First-principles data

| crystal | symmetry | case | theory | remark | computed smallest direct gap [eV] | observed |
|---|---|---|---|---|---|---|
| Hf3CaBa2O9 | P4/mmm | - | DFT (PBE) | - | 3.882 | - |
| ordered Hf0.5Ti0.5O2 | Pc | -2.4% equibiaxial strain in (001), other strain components zero | hybrid DFT (HSE06) | - | 4.834 | - |
| epsilon-FeSi | P213 | uniaxial strain ε = -1% along [001] | DFT (PBEsol) | doubtful: the gap is so narrow that the bands may be crossed or inverted | 0.169 | unstrained FeSi (cubic FeSi (B20), P213): smallest direct gap 0.07 eV (single crystal, 7 K, spectroscopic ellipsometry) |
| Bi2Te3 | R-3m | biaxial ε_∥ = +1.5%, (0001) plane | HSE06@PBE | - | 0.436 | unstrained Bi2Te3 (R-3m): smallest direct gap 0.18 eV |
| ordered W0.5Mo0.5O3 | P21/m | biaxial ε_∥ = +1.5%, (001) plane | DFT (LDA) | - | 2.129 | - |
| KNbO3 | Pm-3m | +1% biaxial strain in the (001) plane | HSE06@PBE | - | 4.011 | - |
| rock salt ZnO | - | uniaxial strain ε = +2% along [110] | GW (G₀W₀@PBE) | - | 3.236 | unstrained ZnO (wurtzite, P63mc): band gap 3.37 eV (bulk) |
| ordered Ga0.5Al0.5Sb | Cm | uniaxial strain ε = +3.6% along [100] | SCAN | - | 0.548 | - |
| LiYSeTe | P3m1 | - | DFT (PBE) | - | 1.866 | - |
| ordered MoS0.5Se1.5 | P3m1 | - | r2SCAN+rVV10 | - | 1.222 | - |
| 18H-SiC | - | biaxial ε_∥ = -2%, (11-20) plane | DFT (PBEsol) | - | 2.973 | unstrained SiC (3C, F-43m): smallest direct gap 6.0 eV (298 K) |
| TaBi2KO6 | P4mm | - | HSEsol | - | 2.799 | - |
| ordered MgI1.25Br0.75 | - | sheet, biaxially strained in plane by +1.5% | HSE06@PBE | - | 4.724 | - |
| PtSnS3Se | - | sheet, +3% uniaxial strain along the shortest lattice vector | DFT (PBEsol) | - | 1.479 | - |
| GeSi5 | I-4m2 | - | LAK | - | 1.149 | - |
| ilmenite-type ZnGeO3 | R-3 | +0.5% biaxial strain in the (10-10) plane | HSE06@PBE | - | 3.989 | - |
| RbAlO2 | Fd-3m | +1.6% biaxial strain in the (111) plane | DFT (PBE) | - | 3.210 | - |
| GeZn2O3 | Cm | cell parameters taken from CdZn2O3 | DFT (PBEsol) | - | 1.107 | - |
| h-BN | - | biaxial ε_∥ = +3%, (0001) plane | GW (G₀W₀@PBE) | - | 4.822 | BN (hexagonal layered, P63/mmc): smallest direct gap 6.36 eV (film, 300 K, photocurrent excitation spectroscopy) |
| ScYSi2O7 | C2 | - | DFT (r2SCAN) | - | 5.491 | - |
| BiSb5Se3Te6 | - | sheet | PBE0@PBE | - | 1.747 | - |
| MgKCsSe2 | P-4m2 | - | DFT (PBEsol) | - | 1.758 | - |
| HfInN2F | P-6m2 | cell parameters taken from GaHfN2F | DFT (LDA) | - | 1.036 | - |
| KSrCO3F | P-6m2 | +3% biaxial strain in the (11-20) plane | LAK | - | 4.065 | unstrained KSrCO3F (P-6m2): optical gap 6.36 eV (single crystal, UV transmission cut-off wavelength) |